{"compound": "triclinic Sc₂Si₄O₁₁", "space_group": "P1̄", "system": "+0.8% uniaxial strain parallel to [100]", "method": "r2SCAN+D3(BJ)", "lattice constant a [Å]": 5.331, "lattice constant b [Å]": 5.287, "lattice constant c [Å]": 9.813, "density [g/cm³]": 2.580, "mean distance to the nearest neighbour [Å]": 1.666, "shortest distance from Sc to its first shell of neighbours [Å]": 1.817}
{"compound": "ZrW2Se8", "space_group": "P-3m1", "method": "rVV10", "remark": "doubtful", "mean electron effective mass [m_e]": 0.64}
{"compound": "monoclinic C₁₀H₁₀F₆IN₂P", "space_group": "C2/m", "method": "SevenNet-0+D3(BJ) (machine-learned potential)", "volume [Å³/atom]": 12.0, "measured": "volume = 12.15 Å³/atom (100 K, diffraction)"}
{"compound": "trigonal ScAgSe₂", "space_group": "P3m1", "method": "HSE06", "computed smallest direct gap [eV]": 2.457, "hole mass (harmonic mean over directions) [m_e]": 0.346}